Simulation summary

NiPdMn2Co4O8 (C2/m) was studied in MACE-MPA-0 (machine-learned potential) (remark: without LO-TO splitting), where its highest Γ-point phonon frequency equals 664 cm^-1.

Experimentally, unstrained Se (trigonal, P3121) has a highest zone-centre phonon of 237 cm⁻¹ (A1 Raman). Se (P3121) (-1% uniaxial strain along [0001]) was studied in PBE+D3(BJ) (remark: without LO-TO splitting), where its highest Γ-point phonon frequency equals 205 cm^-1.

ordered Ga0.125Al0.875P (Pm, monoclinic) (+2% uniaxial strain along [010], other dimensions held) was studied in PBEsol (remark: without LO-TO splitting), where its highest Γ-point phonon frequency equals 423 cm^-1.

Within SevenNet-0 (machine-learned potential), SnGeN2 (P21/c) (remark: without LO-TO splitting) is found to have a highest Γ-point phonon frequency of 646 cm^-1.

Na4HgAs2 (sodium mercury arsenide) (R-3m, rhombohedral) was studied in PBEsol (remark: without LO-TO splitting), where its highest Γ-point phonon frequency equals 232 cm^-1.

Within LDA, beta-PdBi2 (+2.4% biaxial strain in the (001) plane) (remark: without LO-TO splitting) is found to have a highest Γ-point phonon frequency of 107 cm^-1.

Within PBE, ordered MgSe0.25Te0.75 (P-4m2, tetragonal) (remark: without LO-TO splitting) is found to have a highest Γ-point phonon frequency of 296 cm^-1.

Experiment gives LiI (Fm-3m) a highest zone-centre phonon of 144 cm⁻¹ (film, far-infrared transmission). hexagonal LiI (-1.2% biaxial strain in the (0001) plane) was studied in PBE (remark: without LO-TO splitting), where its highest Γ-point phonon frequency equals 299 cm^-1.

Measurements on KLuS2 (R-3m) at ambient pressure find a highest zone-centre phonon of 287 cm⁻¹ (single crystal, 300 K, Raman). KLuS2 (potassium lutetium sulfide) (R-3m, rhombohedral) (at 2 GPa) was studied in PBE (remark: without LO-TO splitting), where its highest Γ-point phonon frequency equals 284 cm^-1.

As measured, unstrained GaN (P63mc) has a highest zone-centre phonon of 692 cm⁻¹ (300 K, inelastic x-ray scattering). Within Tersoff (force field), GaN (gallium nitride) (+0.8% biaxial strain in the (10-10) plane) (remark: without LO-TO splitting) is found to have a highest Γ-point phonon frequency of 779 cm^-1.

Measurements on unstrained NiS (R3m) find a highest zone-centre phonon of 370 cm⁻¹ (Raman). Within r2SCAN, NiAs-type NiS (+2.4% biaxial strain in the (0001) plane, other dimensions held) (remark: without LO-TO splitting) is found to have a highest Γ-point phonon frequency of 275 cm^-1.

Within SevenNet-l3i5 (machine-learned potential), LaYTa2O8 (P2) (remark: without LO-TO splitting) is found to have a highest Γ-point phonon frequency of 775 cm^-1.

Within PBEsol, ordered Sn0.2Si0.8C (I-4m2, tetragonal) (at 15 GPa) (remark: without LO-TO splitting) is found to have a highest Γ-point phonon frequency of 940 cm^-1.

Within EAM (force field), TiAl2 (Cmmm) (+1% uniaxial strain along [010]) (remark: without LO-TO splitting) is found to have a highest Γ-point phonon frequency of 399 cm^-1.

Within GFN1-xTB (tight binding), ordered Sn0.25Si0.75 (P-4m2, tetragonal) (on the lattice of GeSi3) (remark: without LO-TO splitting) is found to have a highest Γ-point phonon frequency of 520 cm^-1.

Within r2SCAN, AlB2-type ZrB2 (P6/mmm) (remark: without LO-TO splitting) is found to have a highest Γ-point phonon frequency of 772 cm^-1.

ordered Ge0.5Si0.5O2 (Cmmm, orthorhombic) was studied in LDA (remark: without LO-TO splitting), where its highest Γ-point phonon frequency equals 893 cm^-1.

ordered Ca0.25Ba0.75O2 (R-3, rhombohedral) was studied in SevenNet-l3i5 (machine-learned potential) (remark: without LO-TO splitting), where its highest Γ-point phonon frequency equals 875 cm^-1.

Within MACE-MPA-0+D3(BJ) (machine-learned potential), ordered Sc0.25In0.75N (Pm-3m, cubic) (remark: without LO-TO splitting) is found to have a highest Γ-point phonon frequency of 449 cm^-1.

Experimentally, Ge0.25Si0.75 (diamond-type random alloy, Fd-3m) has a highest zone-centre phonon of 502 cm⁻¹ (film, 300 K, Raman scattering). ordered Ge0.25Si0.75 (R3m, rhombohedral) was studied in LDA (remark: without LO-TO splitting), where its highest Γ-point phonon frequency equals 502 cm^-1.

Within SevenNet-0 (machine-learned potential), TiSiN2O (Cc, monoclinic) (remark: without LO-TO splitting) is found to have a highest Γ-point phonon frequency of 900 cm^-1.

ordered Zr0.25Ti0.75Si0.75Ge0.25 (Pm, monoclinic) was studied in PET-OMAD-S (machine-learned potential) (remark: without LO-TO splitting), where its highest Γ-point phonon frequency equals 437 cm^-1.

Li8TaO6 (lithium tantalum oxide) (R-3, rhombohedral) was studied in PET-OMat-S (machine-learned potential) (remark: without LO-TO splitting), where its highest Γ-point phonon frequency equals 677 cm^-1.

Within PBE, CaMg2Sb2 (P-3m1) (-1.2% uniaxial strain along [1-100]) (remark: without LO-TO splitting) is found to have a highest Γ-point phonon frequency of 241 cm^-1.